trigonal PdCo2Si6 (space group No. 164) was studied in MACE-MPA-0 (machine-learned potential), where its C44 equals 55.41 GPa.
FeBiO3 (space group Pm-3m) was studied in DFT (PBE) (remark: doubtful), where its total magnetic moment per atom equals 0.66 Bohr magnetons per atom. Experimentally, FeBiO3 (perovskite) has a saturation moment per atom of 0.01 μB (in a saturating field, 5 K, weak ferromagnetism of canted antiferromagnet, epitaxial film, SQUID magnetometry).
Within HSE03, a freestanding sheet of PbO is found to have a calculated E_gap of 3.52 eV.
Within DFT-LDA, rhombohedral Mg2SnGeO6 (space group No. 146) is found to have a direction-averaged hole mass mh (harmonic mean) of 2.012 m₀.
Within PET-OMAD-S (machine-learned potential), Pt (16 GPa) is found to have a cell volume per atom of 14.2 Å3/atom. Experiment gives Pt (Fm-3m) at ambient pressure a volume of 15.08 Å³/atom (diffraction).
Within MACE-MPA-0 (machine-learned potential), trigonal Cu2InAlO4 (space group No. 164) is found to have a cell volume per atom of 12.3 Å3/atom.
Within DFT (PBEsol), FePd (space group R-3m) is found to have a total magnetic moment per atom of 1.62 Bohr magnetons per atom. When Fe0.5Pd0.5 (alloy, Fm-3m) is measured, the saturation moment per atom is 1.604 μB.
tetragonal Sr2ZrTiO6 (space group No. 87) was studied in DFT (PBEsol), where its cell volume per atom equals 12.7 Å3/atom.
Within HSEsol, orthorhombic FeBi2S4 (space group No. 62) (3 GPa) (remark: doubtful) is found to have a calculated lowest direct band-gap energy E_dir of 1.548 eV.
trigonal BaSnCO (space group No. 156) was studied in DFT (PBEsol), where its calculated E_gap equals 0.00 eV.
CuO (space group P42/mmc) (+4.5% biaxial strain in the (100) plane) was studied in DFT (PBE), where its density of states N(E) averaged over approximately EF ± 0.2 eV equals 0.554 states/eV per atom and its average vF equals 3.015 10⁵ m/s.
A freestanding sheet of ZrSSe was studied in r2SCAN meta-GGA, where its softest optical mode frequency at q = 0 (negative if unstable) equals 59.51 cm^-1.
Within DFT (PBEsol), rhombohedral Li2BiNbO6 (space group No. 146) is found to have a cell volume per atom of 11.8 Å3/atom.
Within PET-OMat-S+D3(BJ) (machine-learned potential), w-BN is found to have an E_f of -1.35 eV atom⁻¹. When BN (P63mc) is measured, the formation enthalpy is -262 kJ/mol (w-BN (wurtzitic), 298 K, derived from measured w-BN to h-BN transformation enthalpy, differential scanning calorimetry).
Within DFT-LDA, TiMo (space group Cmmm) is found to have a cell volume per atom of 15.1 Å3/atom.
Within PET-OMAD-S (machine-learned potential), hexagonal NbW2CN2 (space group No. 187) ((0001) biaxial strain, ε = -1.6%) is found to have an E_strained − E_unstrained of 11.23 meV per atom and an average in-plane stress (σxx + σyy)/2 (tensile > 0) of -11.12 GPa.
Within DFT (PBEsol), tetragonal NaLaMn2O6 (space group No. 123) ([110] axis strained uniaxially by +0.8%) (remark: not the ground state) is found to have a total magnetic moment per atom of 0.60 Bohr magnetons per atom.
tetragonal Nb2Mo2GeSi7 (space group No. 99) was studied in rev-vdW-DF2, where its density of states N(E) averaged over approximately EF ± 0.4 eV equals 0.267 states/eV per atom.
Within DFT (PBE), TaNbN2 (space group P-6) (-2.4% biaxial strain in the (0001) plane) is found to have a cell volume per atom of 11.1 Å3/atom.
CrMoB8 (space group C2/m) was studied in DFT (PBE), where its density of states N(E) averaged over approximately EF ± 0.2 eV equals 0.107 states/eV per atom.
Within DFT (PBE), tetragonal Cs2InBiBrCl5 (space group No. 107) is found to have a cell volume per atom of 39.1 Å3/atom.
rhombohedral CuBiC2O6 (space group No. 148) was studied in GW (G₀W₀@PBE), where its calculated E_gap equals 1.99 eV.
rhombohedral Sr2LaRuO6 (space group No. 148) ((11-20) biaxial strain, ε = -3%) was studied in vdW-DF (remark: doubtful: the gap is so narrow that the bands may be inverted), where its electron effective mass equals 0.80 m₀.
Within PET-OMAD-S+D3(BJ) (machine-learned potential), hexagonal ScN (space group No. 186) (with the lattice vectors of InN) (remark: without LO-TO splitting) is found to have a highest optical phonon frequency at Γ of 517 cm^-1. In the lab, ScN (Fm-3m) shows a highest zone-centre phonon of 340.7 cm⁻¹ (film, spectroscopic ellipsometry).
Within DFT (PBE), AlNbO2Se2 (space group Cmmm) is found to have a density of states N(E) averaged over approximately EF ± 0.2 eV of 0.402 states/eV per atom.
cubic BaSrNiSbO6 (space group No. 216) was studied in MACE-MPA-0 (machine-learned potential), where its softest optical mode frequency at q = 0 (negative if unstable) equals -94.02 cm^-1.
Within DFT (PBEsol), TiSnS2Se2 (space group C2/m) (+2% uniaxial strain along [010]) is found to have a density of states N(E) averaged over approximately EF ± 0.2 eV of 0.281 states/eV per atom.
NaCl-type AgCl ((111) biaxial strain, ε = +0.8%) was studied in r2SCAN meta-GGA (remark: without LO-TO splitting), where its highest optical phonon frequency at Γ equals 123 cm^-1. Experiment gives unstrained AgCl (Fm-3m) a highest zone-centre phonon of 119 cm⁻¹ (25 K, far-infrared reflection).
Within PBE+U, orthorhombic BaNi2Si2O7 (space group No. 63) is found to have a cell volume per atom of 13.9 Å3/atom.
Within PET-OMat-S (machine-learned potential), FeCo2NiB4 (space group Amm2) (+2.4% uniaxial strain along [001]) is found to have an E_strained − E_unstrained of 4.995 meV per atom and a tension-positive uniaxial stress of 8.185 GPa.
Within DFT (PBEsol), B20 MnSi (space group No. 198) ([111] axis strained uniaxially by +0.8%) is found to have a density of states N(E) averaged over approximately EF ± 0.2 eV of 0.673 states/eV per atom, a spin polarisation in the vicinity of the Fermi level of -39.71 %, a largest on-site spin moment of 0.990 μB, an E_strained − E_unstrained of 0.774 meV per atom and a tension-positive uniaxial stress of 2.974 GPa. Experiment gives unstrained MnSi (B20, P213) an ordered moment of 0.4 μB (for Mn, approximate, low-temperature helical phase).
tetragonal Cu2PbSiSe4 (space group No. 82) was studied in DFT (PBE) (remark: doubtful), where its electron effective mass equals 0.41 m₀.